DFT results

| Compound | Symmetry | System | Theory | Calculated maximum gap around the Fermi energy [eV] | Calculated energy gap between occupied and unoccupied states [eV] | lab value |
|---|---|---|---|---|---|---|
| Mo2Se3Te | P3m1 | neutral antisite Se on the Mo sublattice (next to 6 Se), 24-atom host supercell | PBE+D3(BJ) | 0.259 | 0.000 | Mo2Se3Te (alloy, P63/mmc): optical gap = 1.42 eV (1 layer, photoluminescence peak) |